DFT results

Task: estimate the rev-vdW-DF2 result for hexagonal SnSTe (P6̄m2).
Answer: computed bandgap 0.00 eV

Q: What does LDA give for rhombohedral Al₂TeSe (R3m) (shear strain of +2.25% between the [112̄0] and [0001] directions)?
A: The computed direct band gap is 1.115 eV.

Task: estimate the GW (G0W0@PBEsol) result for rhombohedral BiSbSeTe₂ (R3m) (remark: doubtful: the gap is so narrow that the bands may be crossed or inverted).
Answer: computed bandgap 0.09 eV

Task: estimate the PBEsol result for zinc-blende aluminum arsenide (F4̄3m) (biaxial ε∥ = +0.75%, (001) plane).
Answer: E(ε) − E(0) 0.821 meV per atom and average in-plane stress (tensile positive) 0.785 GPa

Task: estimate the LDA result for tetragonal NiCuAl₂ (P4/mmm) (in the RuCuAl₂ lattice).
Answer: magnetic moment 0.00 Bohr magnetons per atom

Q: What does rVV10 give for CdI2-type zirconium ditelluride?
A: The c13 is 14.78 GPa, the c33 is 46.47 GPa, the c44 is 15.36 GPa and the Poisson's ratio from the Hill-averaged bulk and shear moduli is 0.233.

Q: What does PBEsol give for orthorhombic GeSiO₄ (Cmmm) (+2.4% [001] uniaxial strain, lateral dimensions fixed) (remark: without LO-TO splitting)?
A: The highest-frequency Γ mode without LO–TO splitting is 850 cm^-1.

Q: What does PET-OMat-S+D3(BJ) (machine-learned potential) give for hexagonal InGaSeTe (P6̄m2)?
A: The c44 is 9.45 GPa and the Poisson's ratio from the Hill-averaged bulk and shear moduli is 0.264.

Task: estimate the PET-OMAD-S+D3(BJ) (machine-learned potential) result for monoclinic W₄S₃Se₄Te (Cm).
Answer: V/N 18.6 Å³/atom

Task: estimate the MACE-MPA-0 (machine-learned potential) result for MgZnSn2O6 (R3).
Answer: c44 43.06 GPa, Poisson's ratio from the Hill-averaged bulk and shear moduli 0.326, longitudinal sound speed in the polycrystalline material 6.131 km s⁻¹, transverse wave speed cT in a polycrystalline solid 3.113 km s⁻¹ and Debye temperature ΘD from the average sound velocity 456.3 K

Q: What does PBEsol give for monoclinic GeZn₂O₃ (Cm)?
A: The ⟨d⟩ from the Ge site to its 4 NNs is 2.222 Å.

Q: What does r2SCAN give for trigonal Sc₂AlN₃ (P3̄m1) (+1.6% [0001] uniaxial strain, lateral dimensions fixed)?
A: The E(ε) − E(0) is 3.835 meV per atom and the uniaxial stress (tension positive) is 7.942 GPa.

Task: estimate the HSE06@PBE result for Al3AsSb2 (Imm2).
Answer: computed bandgap 1.62 eV

Q: What does SCAN give for ilmenite-type magnesium metagermanate?
A: The computed direct band gap is 4.712 eV.
When MgGeO3 (Pbca) is measured, the optical gap is 5.68 eV (polycrystal, 295 K, diffuse reflectance).

Q: What does PBE give for orthorhombic CrTiZrN₃ (Imm2) (biaxial ε∥ = -2%, (001) plane)?
A: The distance from chromium to the furthest atom in its first coordination sphere is 2.192 Å and the strain along the (001) plane normal is 1.513 %.

Task: estimate the HSE06 result for h-BN (P63/mmc).
Answer: computed direct band gap 4.863 eV
In experiments on BN (hexagonal (layered), P63/mmc), the smallest direct gap is 6.42 eV (film, 300 K, photocurrent excitation spectroscopy).

Q: What does PBE give for trigonal MgZnSe₂ (P3m1) (biaxial ε∥ = +0.8%, (0001) plane)?
A: The lowest q = 0 optical phonon frequency ν_opt (minus sign if imaginary) is 53.44 cm^-1 and the mean high-frequency relative permittivity is 5.888.

Q: What does PBEsol give for rhombohedral calcium stannate (R3̄) (-0.5% strain applied along the [0001] axis)?
A: The E(ε) − E(0) is 0.200 meV per atom and the uniaxial stress (tension positive) is -0.706 GPa.

Task: estimate the MACE-MPA-0+D3(BJ) (machine-learned potential) result for wurtzite zinc telluride (remark: without LO-TO splitting).
Answer: highest-frequency Γ mode without LO–TO splitting 180 cm^-1
Experiment gives ZnTe (zinc blende, F-43m) a highest zone-centre phonon of 177 cm⁻¹ (single crystal, 300 K, off-resonance Raman).

Task: estimate the HSE03 result for B20 cobalt monogermanide (P = 20 GPa).
Answer: computed bandgap 0.00 eV
When CoGe (P213) at ambient pressure is measured, the band gap is 0 eV (metallic, no gap).

Q: What does PBEsol give for orthorhombic lead sesquioxide (Cmcm) (+2% strain applied along the [100] axis)?
A: The a is 3.418 Å, the lattice parameter b is 11.02 Å, the c is 8.124 Å, the ρ is 10.03 g/cc, the ⟨dNN⟩ is 2.252 Å and the shortest Pb nearest-neighbour distance is 2.206 Å.
Experimentally, unstrained Pb2O3 (monoclinic, P21/c) has a density of 10.05 g/cm³.

Task: estimate the LAK result for tetragonal Ta₂Cr₂TiC₅ (I4/mmm).
Answer: D(E) averaged from about 0.2 eV below to about 0.2 eV above EF 0.349 states/eV per atom, spin polarization near the Fermi level 59.04 % and largest on-site spin moment 2.530 μB

Q: What does PBE give for trigonal AgGaSeTe (P3m1) (-0.8% strain applied along the [0001] axis)?
A: The D(E) averaged from about 0.2 eV below to about 0.2 eV above EF is 0.361 states/eV per atom and the average band velocity magnitude at EF is 6.318 10⁵ m/s.

Task: estimate the r2SCAN+D3(BJ)-ATM result for orthorhombic In₃AsSb₂ (Imm2) (biaxial ε∥ = +0.75%, (001) plane).
Answer: E(ε) − E(0) 0.740 meV per atom and average in-plane stress (tensile positive) 0.481 GPa

Q: What does PBEsol give for tetragonal Cu₂Cr₂PAs (P4mm)?
A: The magnetic moment is 0.02 Bohr magnetons per atom.

Q: What does r2SCAN give for B1 lithium chloride?
A: The V/N is 16.5 Å³/atom.
Experimentally, LiCl (Fm-3m) has a volume of 17.00 Å³/atom (diffraction).

Task: estimate the LDA result for ZrTiS4 (P-4m2) (at 12 GPa).
Answer: a 4.126 Å, c 5.924 Å, ρ 4.402 g/cc, ⟨dNN⟩ 2.410 Å, shortest Ti nearest-neighbour distance 2.371 Å and distance from titanium to the furthest atom in its first coordination sphere 2.371 Å

Q: What does LDA give for Y3In5N8 (Cmm2) (+1.2% biaxial strain in the (001) plane)?
A: The a is 6.726 Å, the lattice parameter b is 9.572 Å, the c is 6.497 Å, the ρ is 7.565 g/cc, the ⟨dNN⟩ is 2.313 Å and the shortest N nearest-neighbour distance is 2.257 Å.

Task: estimate the r2SCAN result for orthorhombic Nb₃V₂CN₄ (Amm2).
Answer: distance from niobium to the furthest atom in its first coordination sphere 2.217 Å

Q: What does PBEsol give for CsRbBr2 (P-3m1) (remark: without LO-TO splitting)?
A: The highest-frequency Γ mode without LO–TO splitting is 90 cm^-1.

Task: estimate the EAM (force field) result for tetragonal Pt₆CuAl (P4/mmm).
Answer: c44 86.09 GPa, Poisson's ratio from the Hill-averaged bulk and shear moduli 0.377, longitudinal sound speed in the polycrystalline material 4.355 km s⁻¹, transverse wave speed cT in a polycrystalline solid 1.935 km s⁻¹ and Debye temperature ΘD from the average sound velocity 266.8 K

Task: estimate the PBEsol result for cubic ZrAg₅ (F4̄3m).
Answer: D(E) averaged from about 0.2 eV below to about 0.2 eV above EF 0.649 states/eV per atom